- 2H delafossite CuGaO2: HSE03 theoretical band gap 2.17 eV [expt.: CuGaO2 (phase not stated): optical gap 3.6 eV (direct absorption edge, at F and L points)]
- rhombohedral AgNiAsCl in R3m, -1.5% biaxial strain in the (0001) plane: GGA-PBEsol theoretical band gap 0.00 eV
- AlInO3 in P63/mmc: GW (G0W0@PBEsol) theoretical band gap 3.79 eV
- trigonal Cd3S2Se in P3m1: GGA-PBE theoretical band gap 0.63 eV
- monoclinic ordered In0.5Al1.5O3 in Cm, +2.4% biaxial strain in the (010) plane: TPSS theoretical band gap 3.10 eV
- YInN2 in R-3m: GW (G0W0@PBEsol) theoretical band gap 2.37 eV
- orthorhombic TlAlPAs in Pmm2: GGA-PBEsol (remark: doubtful: the gap is so narrow that the bands may be crossed or inverted) theoretical band gap 0.14 eV
- Pb2NbSnO6 in I4mm: DFT-LDA theoretical band gap 0.00 eV
- cubic CaTiO3: GW (G0W0@PBE) theoretical band gap 3.39 eV [expt.: CaTiO3 (Pnma): band gap 3.3 eV (powder, diffuse reflectance)]
- Ti2Nb3Mo3 in Pmm2, -1.2% biaxial strain in the (010) plane: GGA-PBE theoretical band gap 0.00 eV
- NaYZr2O6 in Amm2, at 6 GPa: r2SCAN+D3(BJ) theoretical band gap 4.11 eV
- Sn2HfSiO8 in Cmm2, on the lattice of Sn2GeSiO8: PBE0 theoretical band gap 5.36 eV
- CuIn2Te4 in I-4, -1% biaxial strain in the (100) plane: GGA-PBEsol theoretical band gap 0.00 eV
- wurtzite HgTe in P6_3mc: GGA-PBEsol theoretical band gap 0.00 eV [expt.: HgTe (phase not stated): band gap 0.0 eV (zero-gap material)]
- Y2CdS4 thiospinel, +0.5% biaxial strain in the (001) plane: HSE06@PBE theoretical band gap 2.13 eV
- α-CsPbI3, at 3 GPa: HSE06@PBE theoretical band gap 1.26 eV
- trigonal ordered W0.25Mo0.75N in P-3m1: GGA-PBE theoretical band gap 0.00 eV
- cubic BaPbTiSnO6 in F-43m: HSEsol theoretical band gap 4.25 eV
- tetragonal Au2CdSiS4 in I-42m, at 4 GPa: r2SCAN meta-GGA theoretical band gap 0.65 eV
- monoclinic Mn2Ni4ZnGe in C2/m, +2.4% uniaxial strain along [001], other dimensions held: GGA-PBEsol theoretical band gap 0.00 eV
- AlN, sheet: r2SCAN+D4 theoretical band gap 3.47 eV
- cubic ordered Cd0.75Zn0.25Se in P-43m: PBEsol+D3(BJ) theoretical band gap 0.69 eV
- trigonal Cu2ScGaO4 in P-3m1: GW (G0W0@PBEsol) theoretical band gap 1.95 eV
- Fe4Ta2O9 in P-3c1: r2SCAN meta-GGA theoretical band gap 0.00 eV